Calculated properties

Within GW (G₀W₀@HSE06), monoclinic strontium hafnium oxide Sr<sub>2</sub>Hf<sub>3</sub>O<sub>8</sub> (C2/m) (at 4.5 GPa) is found to have a theoretical smallest direct gap of 6.925 eV. orthorhombic gallium aluminum nitride GaAl<sub>2</sub>N<sub>3</sub> (Immm) was studied in WC, where its theoretical smallest direct gap equals 2.818 eV. Experimentally, GaAl2N3 (alloy, P63mc) has a band gap of 4.87 eV (film, optical transmittance and reflectance).